{"formula": "Sr3WV2O9", "sg": "P63/mmc", "xc": "PBE+U", "cell volume per atom [Å3/atom]": 13}
{"formula": "SiO2", "sg": "Pna21", "case": "-3% biaxial strain in the (001) plane", "xc": "DFT (PBE)", "cell volume per atom [Å3/atom]": 15, "measured": "unstrained SiO2 (P3221): volume 12.58 Å³/atom (298 K, diffraction)"}